Calculated properties

Q: What does PET-OMAD-S (machine-learned potential) give for ordered ZrW0.5Mo0.5N2 (space group Cm) ((001) biaxial strain, ε = -0.5%)?
A: The volume is 10.9 Å³/atom.

Q: What does GGA-PBEsol give for Bi3Ni4Sb (space group P-6m2)?
A: The volume is 18.4 Å³/atom.

Task: estimate the GGA-PBE result for PtPdSi (space group P-62m).
Answer: volume 14.7 Å³/atom

Q: What does PET-MAD-S 1.6 (machine-learned potential) give for PbCdNa2 (space group F-43m)?
A: The volume is 24.9 Å³/atom.
Experimentally, it has a volume of 25.22 Å³/atom (diffraction).

Q: What does SevenNet-l3i5+D3(BJ) (machine-learned potential) give for MgCs3Cl5 (space group I4/mcm)?
A: The volume is 34.7 Å³/atom.

Q: What does PET-MAD-S 1.6 (machine-learned potential) give for SnPtLu (space group P-62m) ((0001) biaxial strain, ε = +1%)?
A: The volume is 20.9 Å³/atom.

Q: What does MACE-MPA-0 (machine-learned potential) give for Zn2CuAg (space group P4/mmm)?
A: The volume is 14.6 Å³/atom.

Task: estimate the DFT-LDA result for Sn2WZrSe4S4 (space group C2/m) ((100) biaxial strain, ε = -0.75%).
Answer: volume 23.4 Å³/atom

Task: estimate the DFT-LDA result for RbOH (space group P21/m) (+1.5% biaxial strain in the (010) plane).
Answer: volume 15.2 Å³/atom

Task: estimate the AM05 result for MnP-type platinum silicide.
Answer: volume 14.8 Å³/atom
Measurements on PtSi (Pnma) find a volume of 14.79 Å³/atom (diffraction).

Task: estimate the GGA-PBE result for NiRuSi (space group F-43m).
Answer: volume 14.0 Å³/atom

Task: estimate the GGA-PBEsol result for MnNiSrAs2 (space group I-4m2).
Answer: volume 18.6 Å³/atom

Q: What does PET-OMat-S (machine-learned potential) give for Sn2CGe (space group Pmn21) (at 2 GPa)?
A: The volume is 21.6 Å³/atom.

Task: estimate the TPSS result for CuPF4 (space group R-3m).
Answer: volume 12.2 Å³/atom

Q: What does LAK give for B2 CoFe?
A: The volume is 12.1 Å³/atom.
In the lab, CoFe (Pm-3m) shows a volume of 11.66 Å³/atom (diffraction).

Q: What does PET-MAD-S 1.6 (machine-learned potential) give for rock-salt tin antimonide?
A: The volume is 28.7 Å³/atom.
When it is measured, the volume is 28.79 Å³/atom (diffraction).